With HSEsol, we obtain for ReTiB2 (Amm2) a calculated band-gap energy of 0.00 eV.

With DFT-r2SCAN, we obtain for Y₂N (No. 166) (same cell size and shape as In₂N) a mean distance to the closest neighbouring atom of 2.329 angstrom and an average of the 3 shortest interatomic distances from the Y site of 2.329 angstrom.

Calculations on NbZrMo₄ (No. 216) with DFT-HSE06 (remark: without LO-TO splitting) yield a highest phonon wavenumber at q = 0 (without LO–TO splitting) of 351 cm⁻¹.

Calculations on NiAl₂S₄ (No. 12) (same cell size and shape as NiGa₂S₄) with PBEsol+U+SOC yield a total magnetic moment per atom of 0.00 μB/atom.

With DFT-r2SCAN, we obtain for ordered Cd₀.₈₇₅Hg₀.₁₂₅Se (No. 156) a calculated lowest direct bandgap of 0.649 eV.

With DFT-PBEsol, we obtain for W₃NbSi₈ (No. 123) a C33 of 519.3 GPa, a C44 of 208.4 GPa, a polycrystalline Poisson's ratio ν (Hill average) of 0.178, a longitudinal acoustic velocity (polycrystalline average) of 7.218 km/s, a shear sound speed (polycrystalline) of 4.519 km/s and an elastic-constant Debye temperature TD of 620.7 K.

With r2SCAN+D3(BJ)+SOC, we obtain for TlGa₄AlSb₆ (No. 156) a formation enthalpy of -0.14 eV atom⁻¹.

Calculations on MgV₂S₄ (No. 12) (same cell size and shape as MgV₂Se₄) with DFT-r2SCAN yield a lowest zone-center optical phonon frequency (negative if imaginary) of 132.1 cm⁻¹.

With SCAN, we obtain for VCo (Pm-3m) a mean atomic volume of 12.1 Å^3/atom.

Calculations on Al₃InN₂PAs (No. 8) with DFT-r2SCAN yield a volumetric mass density of 4.117 g/cm^3, a mean distance to the closest neighbouring atom of 2.098 angstrom, a lattice parameter a of 12.34 angstrom, a b-axis lattice constant of 3.532 angstrom, a lattice constant c of 6.188 angstrom and a ∠(a, c) of the conventional cell of 99.47 deg.

Calculations on CaCuB (No. 187) with N12 (remark: doubtful: it relaxed to a cell whose proportions differ from the given one's by over 8%) yield a bulk modulus B of 78 GPa.

With DFT-PBEsol, we obtain for BaPdZnIn (R3m) a density of electronic states g(E) within roughly 0.2 eV on either side of the Fermi level of 0.560 states/eV per atom and an average electron speed at the Fermi level of 4.643 10⁵ m/s.

Calculations on Ti₂GeC (No. 160) with DFT-HSE06 yield a mean atomic volume of 13.2 Å^3/atom.

With PBEsol+SOC, we obtain for LaCo₂SbAs (No. 42) a density of electronic states g(E) within roughly 0.4 eV on either side of the Fermi level of 0.716 states/eV per atom, a highest spin magnetic moment among all atomic sites of 0.831 Bohr magnetons and a maximum absolute site-resolved orbital moment m_orb of 0.063 Bohr magnetons.

With PBEsol on HSE06 bands with spin–orbit coupling, we obtain for GeSiO4 (Cmmm) an isotropically averaged electron mobility μe at 300 K of 350.5 cm² V⁻¹ s⁻¹, a μn (∥ strain plane, avg., 300 K) of 312.4 cm² V⁻¹ s⁻¹ and an electron mobility μe normal to the strain plane at 300 K of 426.7 cm² V⁻¹ s⁻¹.

With MACE-MPA-0 (machine-learned potential), we obtain for CsCl-type LaCd (No. 221) a mean atomic volume of 30.6 Å^3/atom. As measured, it has a volume of 29.89 Å³/atom (diffraction).